We ran PBEsol on AlTm$_2$Ge$_2$ [P4/mbm, #127] and found that its PBEsol orientation-averaged coefficient of linear thermal expansion α at 300 K in the full quasiharmonic approximation is 16.1 ppm/°C.
We ran PBEsol on rutile TiO$_2$ [P4$_2$/mnm, #136] and found that its average volume per atom is 10 Å^3/atom. Experimentally, it has a volume of 10.41 Å³/atom (diffraction).
When Bi$_2$S$_3$ [P6$_3$mc, #186] (temperature: 300, bands: hse06, carriers: electrons, doping: 19) is calculated with phonons at Γ and the response to a field (r²SCAN+D4), the zero-frequency dielectric constant ε(0) given to AMSET is 55.1 and the effective polar phonon frequency in energy units is 32 meV.
We ran r²SCAN, averaged at 300 K on PbSb2O6-type CaSb$_2$O$_6$ [P$\bar{3}$1m, #162] and found that its ⟨m$_h$*⟩ is 4.70 m0.
When BiGaSe3 [C2/m] is calculated with r²SCAN+rVV10 (remark: without LO-TO splitting), the highest Γ-point phonon frequency is 264 1/cm.
When SbI$_3$ [C2/m, #12] is calculated with r²SCAN+rVV10, the heat of formation is -0.3 eV/atom. Experimentally, SbI3 (BiI3 type, R-3) has a formation enthalpy of -23 kcal/mol (298 K).
We ran HSE06 on SrLiSb [Pnma, #62] and found that its calculated electronic band gap is 1.2 eV.
When Cd$_2$K$_2$GeAs [P4mm, #99] is calculated with r2SCAN, the magnetic moment per atom is 0.0 μB per atom.
We ran r2SCAN on VReRhGa [F-43m] and found that its electron-phonon resistivity at 300 K is 48 uOhm cm.
We ran PBEsol on ZnIr$_2$Ta [I4/mmm, #139] and found that its average volume per atom is 15 Å^3/atom.
We ran isotropic Eliashberg theory in PBEsol on Sr2Hg [I4/mmm] and found that its superconducting transition temperature from isotropic Eliashberg theory is 0.0 K.
We ran r²SCAN+rVV10 on CdCsSb [P2$_1$3, #198] and found that its heat of formation is -0.5 eV/atom.
When Pb$_2$RaF$_6$ [Immm, #71] is calculated with DD-r²SCANH with spin-orbit coupling, the difference between the lowest direct and fundamental band gaps (E$_{dir}$ − E$_g$) in DD-r2SCANH is 0.58 eV.
When UBaO$_2$F$_4$ [C2/m, #12] (temperature: 300) is calculated with self-consistent phonons (a learned potential corrected by PBEsol, on DFT's structure as the potential relaxed it when warm), the lowest static phonon frequency in the superlattice at 300 K (SCPH, PBEsol-corrected potential) is -50 1/cm, the lowest static phonon frequency among modes that double the unit cell at 300 K from SCPH using a potential corrected to PBEsol is 5 1/cm, the lowest optical phonon frequency at Γ in the static limit at 300 K from SCPH with a PBEsol-corrected interatomic potential is -50 1/cm and the degree of anharmonicity at 300 K from SCPH with a PBEsol-corrected machine-learning potential is 0.34.
When Hg$_3$Tl$_2$SeS$_3$ [Cc, #9] is calculated with r²SCAN+rVV10, the magnetic moment per atom is 0.0 μB per atom.
We ran a relaxation time of 10 fs in r²SCAN with spin-orbit coupling on Bi$_2$Sb$_2$Se$_3$ [R$\bar{3}$m, #166] (temperature: 300, doping: 20) and found that its doping-optimized n-type power factor at 300 K for a 10 fs scattering time is 22.5 μW/(cm K²) and its power factor S²σ at optimal hole doping at 300 K for a relaxation time of 10 fs is 11.4 μW/(cm K²).
When MnLi$_4$OF$_4$ [I4/mmm, #139] is calculated with r2SCAN, the maximum local magnetic moment is 4.05 Bohr magnetons, the μ$_{0M}$ is 0.00 T and the E(lowest non-FM order) − E(FM) is -95 meV per magnetic atom.
We ran r²SCAN+rVV10 on Ag$_2$BeCl$_6$ [C222, orthorhombic] and found that its heat of formation is -0.9 eV/atom.
When TaGaZn$_2$N$_4$ [I$\bar{4}$, #82] is calculated with HSE06, the calculated smallest direct band-gap energy E$_g$,dir is 4.42 eV.
When Ca$_3$Na$_2$I$_8$ [R$\bar{3}$m, #166] is calculated with DD-r²SCANH with spin-orbit coupling, the difference between the lowest direct and fundamental band gaps (E$_{dir}$ − E$_g$) in DD-r2SCANH is 0.00 eV.
We ran r²SCAN+rVV10 on BiLiSe$_2$ [Fd$\bar{3}$m, #227] and found that its static relative permittivity is 80.
When Ti$_2$Nd$_2$O$_7$ [P$\bar{1}$, #2] (treated as non-magnetic) is calculated with r2SCAN, the calculated density is 6.04 g/cc. Experimentally, Ti2Nd2O7 (P21/m) has a density of 5850 kg/m³.
When Al$_2$CaO$_4$ [Pmn2$_1$, #31] is calculated with a learned potential, harmonic, on a structure that the potential relaxed and DFT didn't, the lowest Γ-point optical phonon frequency from a machine-learned potential (negative if imaginary) is 59 1/cm, the ω$_{max}$(Γ) (MLIP, no LO-TO splitting) is 947 1/cm, the lowest cell-doubling zone-boundary phonon frequency (MLIP, imaginary modes shown as negative) is 20 1/cm and the maximum phonon frequency (machine-learning potential) is 972 1/cm.
We ran r²SCAN+rVV10 on BeICl [Cmmm, #65] and found that its calculated electronic band gap is 4.7 eV.